Calculated properties

PBEsol gives LiZnPS4 (space group I-4) (at 1.5 GPa) a unit cell dimension a of 5.628 angstrom, a cell parameter along the c axis of 8.805 angstrom, a ρ of 2.757 g/cc, a ⟨dNN⟩ of 2.130 angstrom, a shortest bond length from S to its first coordination sphere of 2.048 angstrom and a longest S bond length in the first coordination shell of 2.370 angstrom. In the lab, LiZnPS4 (I-4) at ambient pressure shows a = 5.738, c = 8.914 Å (diffraction).